First-principles data

[DD-r²SCANH with spin-orbit coupling] BaCuSeF [P4/nmm], on the r2SCAN structure: theoretical Eg (direct) = 2.94 eV [measured: band gap = 3.0 eV (298 K, bulk sample, undoped)]
[HSE06+D3] Cs2CuNbSe4 [Fddd]: theoretical Eg (direct) = 2.95 eV
[HSE06 with spin-orbit coupling] Zn₂Mo₃O₈ [P6₃mc], structure optimized with r2SCAN+U: theoretical Eg (direct) = 2.91 eV [measured: smallest direct gap = 1.9 eV (single crystal, photoelectrochemical photocurrent spectrum)]
[DFT (LDA)] Ba₃GeS₅ [Pnma]: theoretical Eg (direct) = 2.06 eV [measured: band gap = 3.0 eV (orthorhombic, single crystal)]
[revPBE+D3] β-selenium tetrachloride: theoretical Eg (direct) = 2.94 eV
[DFT-HSE06] RbBiGeS₄ [P2₁/c]: theoretical Eg (direct) = 3.03 eV
[QSGW with the vertex] chalcopyrite lithium gallium telluride, geometry from r2SCAN plus rVV10 nonlocal correlation: theoretical Eg (direct) = 3.16 eV [measured: band gap = 2.31 eV (chalcopyrite)]
[HSEsol] BaEr2CuO5 [Pnma] (remark: 4f levels left out): theoretical Eg (direct) = 3.69 eV
[r²SCANh] scacchite (manganese dichloride) [R3̄m]: theoretical Eg (direct) = 5.15 eV
[LC-ωPBE] La₂ZrS₅ [Pnma], r2SCAN-optimized structure: theoretical Eg (direct) = 6.52 eV
[LC-ωPBE] K₂CuNbS₄ [Fddd], geometry from r2SCAN plus rVV10 nonlocal correlation: theoretical Eg (direct) = 8.03 eV
[G0W0 from r²SCAN] ilmenite-type nickel titanium oxide, structure optimized with r2SCAN+U: theoretical Eg (direct) = 3.72 eV
[G0W0 from r²SCAN, plus r²SCAN's shift by spin-orbit coupling] InSb₂S₄Cl [C2/m], geometry from r2SCAN plus rVV10 nonlocal correlation: theoretical Eg (direct) = 2.35 eV [measured: band gap = 1.8 eV (UV-vis diffuse reflectance)]
[PBE+D3] LiSrAl₃N₄ (strontium lithium nitridoaluminate) [P1̄]: theoretical Eg (direct) = 3.18 eV
[B3LYP] Be3Al2Si6O18 [P6/mcc]: theoretical Eg (direct) = 7.57 eV [measured: band gap = 8.9 eV (single crystal, 300 K, estimate from VUV reflection and luminescence excitation spectra)]
[r²SCAN0] BaSn₂S₅ [Pccn], geometry from r2SCAN plus rVV10 nonlocal correlation: theoretical Eg (direct) = 3.48 eV
[HSEsol] cochromite (cobalt chromite): theoretical Eg (direct) = 3.72 eV [measured: band gap = 2.5 eV (single crystal, 10 K, optical conductivity onset from reflectivity)]
[HSEsol] LiAlSi2O6 [C2/c]: theoretical Eg (direct) = 7.69 eV
[G0W0 from r²SCAN] Li₂In₂GeS₆ [Cc], r2SCAN-optimized structure: theoretical Eg (direct) = 3.80 eV [measured: band gap = 3.45 eV]
[DFT-HSE06] AgBiP₂S₆ [P1̄], geometry from r2SCAN plus rVV10 nonlocal correlation (remark: it relaxed far from the starting structure): theoretical Eg (direct) = 2.13 eV [measured: band gap = 1.7 eV (powder, 295 K, diffuse reflectance)]
[PBE0] SnF₄ (tin tetrafluoride) [I4/mmm]: theoretical Eg (direct) = 6.77 eV
[DFT-HSE06] manganese(II) orthosilicate olivine: theoretical Eg (direct) = 3.78 eV
[HSEsol] Re₂O₇ (dirhenium heptoxide) [P2₁2₁2₁]: theoretical Eg (direct) = 4.34 eV
[PBE0] CaZnOS (calcium zinc oxysulfide) [P6₃mc], r2SCAN-optimized structure: theoretical Eg (direct) = 4.73 eV [measured: optical gap = 4.5 eV (the peak of the host exciton's band, not its onset, at 10 K, by luminescence excitation spectroscopy, on a powder)]